First-principles data

Formula; System; measured; Functional; Atomic volume [A^3/atom]
alpha-sodium disulfide; at 2 GPa; NaS (R-3m) at ambient pressure: volume = 26.23 Å³/atom (diffraction); GGA-PBE; 21.4